Bi2ZnB2O7 (Pba2, #32) (r²SCAN-relaxed geometry) was studied in G0W0@HSE06, where its calculated band gap equals 4.7 eV. Measurements on Bi2ZnB2O7 (phase not stated) find a band gap of 3.03 eV.
WTe2 (Pmn21, #31) was studied in optB88-vdW, where its spin moment of W equals 0.00 μB.
Within rVV10, inyoite (CaB3O3(OH)5·4H2O) is found to have an elastic constant C33 of 55.1 GPa, an elastic constant C44 of 26.0 GPa and an elastic constant C66 of 15.5 GPa.
Within BEEF-vdW, magnetite (Fe3O4) is found to have a volume of 11 Å³ per atom. Experimentally, it has a volume of 10.53 Å³/atom (10 K, diffraction).
shandite-type Co3Sn2S2 was studied in DFT-PBE, where its formation energy equals -0.3 eV per atom.
Ag was studied in rVV10, where its isotropic shear modulus equals 26.4 GPa, its isotropic Young's modulus equals 72.4 GPa, its isotropic Poisson's ratio equals 0.370, its elastic constant C11 equals 112 GPa, its elastic constant C12 equals 83.7 GPa and its elastic constant C13 equals 83.7 GPa. Measurements on it find a shear modulus of 30.3 GPa (293 K, isotropic aggregate), a Young's modulus of 76 GPa (fcc), a Poisson's ratio of 0.38 (298 K), a C11 of 124 GPa (single crystal, 300 K) and a C12 of 90 GPa (fcc, single crystal).
skutterudite CoAs3 was studied in LAK, where its lattice constant a equals 8.340 Å. Measurements on it find a = 8.206 Å (skutterudite, 298 K).
InSb was studied in optB86b-vdW, where its elastic constant C33 equals 56.8 GPa, its elastic constant C44 equals 25.7 GPa and its elastic constant C66 equals 25.7 GPa. As measured, it has a C44 of 30.2 GPa (ZnS type, single crystal, adiabatic).